According to DFT-LDA, C14H12F12I2N2 (space group P-1, No. 2) has a volume of 10.4 Å³ per atom. Experiment gives C14H12F12I2N2 (P-1) a volume of 12.08 Å³/atom (90 K, diffraction).
According to r2SCAN+D3(BJ)-ATM, Hf3Al (space group Pm-3n) (on the lattice of Nb3Al) has a density of states within about 0.2 eV of the Fermi level of 0.931 states/eV per atom.
According to r²SCAN, zinc-blende Si0.5Ge0.5 (space group F-43m, No. 216) (-3.6% [001] uniaxial strain) has a volume of 21.0 Å³ per atom.
At the r2SCAN+D3(BJ) level, O3-CoO2 shows a density of states within about 0.2 eV of the Fermi level of 0.665 states/eV per atom, a mean Fermi velocity of 1.767 10⁵ m/s, a spin polarisation near the Fermi level of -97.94 % and a largest spin moment on one atom of 0.713 μB.
At the HSE level, Li2TaO3 (space group C2/m, No. 12) (Imm2 ordering) shows a computed band gap of 0.00 eV.
At the HSE level, ordered Ba0.25Sr0.75O2 (space group Fmmm, No. 69) (-3% [001] uniaxial strain) shows a lattice constant a of 8.649 Å, a lattice constant b of 8.994 Å, a lattice constant c of 9.703 Å, a density of 4.648 g/cm³, a mean distance to the nearest neighbour of 1.833 Å and a shortest distance from Sr to its first shell of neighbours of 2.488 Å.
According to EAM (force field), Fe3PdNi12 (space group P4/mmm, No. 123) has a bulk modulus of 159 GPa.
At the r²SCAN level, Tl4MnSnF12 (space group R-3m, No. 166) (biaxial ε_∥ = -1%, (0001) plane) shows a lattice constant a of 5.990 Å, a lattice constant c of 29.93 Å, a density of 6.531 g/cm³, a mean distance to the nearest neighbour of 2.143 Å, a shortest distance from Tl to its first shell of neighbours of 2.993 Å and a longest distance from Tl to its first shell of neighbours of 3.105 Å.
According to r²SCAN, Sr2NiPtO6 (space group P-3m1) (on the lattice of Ba2NiPtO6) has a computed smallest direct gap of 1.312 eV.
At the HSE06+D3(BJ) level, Nb2ZrSeTe5 (space group P3m1, No. 156) (biaxial ε_∥ = +1.2%, (0001) plane) shows a computed band gap of 0.00 eV.
At the r²SCAN level, Na2ZnBr4 (space group Cmmm, No. 65) shows a volume of 27.8 Å³ per atom. When Na2ZnBr4 (Pnma) is measured, the volume is 29.81 Å³/atom (diffraction).
According to PBEsol+SOC, ZrNi8 (space group I4/mmm, No. 139) has a density of states within about 0.2 eV of the Fermi level of 1.352 states/eV per atom, a largest spin moment on one atom of 0.289 μB and a largest orbital moment on one atom, in size of 0.024 μB.
At the PET-MAD-S 1.6 (machine-learned potential) level, Sn4Ge4SeSTe6 (space group P-1, No. 2) ((001) biaxial strain, ε_∥ = +2.4%, ε_⊥ = 0) shows an energy relative to the unstrained cell of 10.56 meV/atom and a mean in-plane stress, positive in tension of 2.356 GPa.
According to HSE, PbGe3Se2Te2 (space group Fmm2) has a computed band gap of 0.61 eV.
According to OFR2, In3AsSb2 (space group P-3m1, No. 164) (+0.8% [0001] uniaxial strain) has a density of states within about 0.4 eV of the Fermi level of 0.530 states/eV per atom.
At the r²SCAN level, Ga2BPAs2 (space group Imm2) (+3% biaxial strain in the (001) plane) shows an electron effective mass of 0.29 electron masses.